First-principles data

Calculations on VMoC [#29] with r2SCAN yield an energy of formation of -0.38 eV/atom.
Calculations on Li$_{3}$MgMn$_{4}$SiAs$_{3}$ [#99] with r2SCAN yield a calculated band gap of 0.00 eV.
Calculations on Ag$_{2}$CuPO$_{4}$ [#14] with r2SCAN+rVV10 yield an energy of formation of -1.31 eV/atom.
With r2SCAN+U, we obtain for Ni$_{2}$Fe$_{2}$O$_{5}$ [#12] a calculated least direct gap of 1.49 eV.
With r2SCAN, we obtain for Sr3ZrO5 [P-1] a net moment of 0.00 μB/atom.
With r2SCAN, we obtain for PmUSn$_{3}$ [#65] (remark: 4f moments left out) a net moment of 0.00 μB/atom.
Calculations on SrTiCu [#139] with r2SCAN yield a net moment of 0.05 μB/atom.
With r2SCAN, we obtain for TaSiN3 [Cc] a calculated least direct gap of 1.98 eV.
With r2SCAN, we obtain for Fe6Ge2Si [P-62m] a volume of 12.2 Å³/atom.
With r2SCAN+U, we obtain for YCoO$_{3}$ [#62] a volume of 10.2 Å³/atom.
Calculations on Fe$_{21}$Ti$_{9}$O$_{40}$ [#1] with r2SCAN+U yield a shear modulus of 56 GPa and a Young's modulus of 152 GPa.
With r2SCAN, we obtain for Mg$_{2}$HfV [#129] a volume of 20.1 Å³/atom.
Calculations on Mn$_{3}$Zn$_{2}$Ge$_{5}$ [#63] with r2SCAN yield a volume of 17.4 Å³/atom.
Calculations on CdZn$_{3}$Si$_{4}$As$_{8}$ [#81] with HSE06 yield a calculated band gap of 1.78 eV.
Calculations on CoO(CO$_{2}$)F [#2] with r2SCAN+U+rVV10 yield a volume of 11.9 Å³/atom.
With r2SCAN+rVV10, we obtain for CuInZrTe$_{4}$ [#10] a volume of 30.4 Å³/atom.
With r2SCAN, we obtain for AuGa$_{3}$O$_{6}$ [#11] a calculated least direct gap of 0.78 eV.
Calculations on SiO2 [Ia-3] with r2SCAN0 yield a volume of 12.5 Å³/atom. In experiments on SiO2 (P3121), the volume is 12.58 Å³/atom (diffraction).
With r2SCAN+U+rVV10, we obtain for ZnFeOCl$_{3}$ [#14] an energy of formation of -1.31 eV/atom.
Calculations on PdSe$_{2}$I$_{6}$ [#2] with optB86b-vdW yield a net moment of 0.00 μB/atom.
With r2SCAN, we obtain for a Ti$_{2}$MnCo(211) slab [#225] a surface energy of 2.56 J/m2.
Calculations on Ti$_{4}$CoNi [#216] with r2SCAN yield an energy of formation of -0.26 eV/atom.
Calculations on AgC2Sb [P-1] with r2SCAN+rVV10 yield an energy of formation of 0.04 eV/atom.
Calculations on SnP$_{2}$O$_{7}$ [#148] with HSE06 yield a calculated least direct gap of 6.64 eV.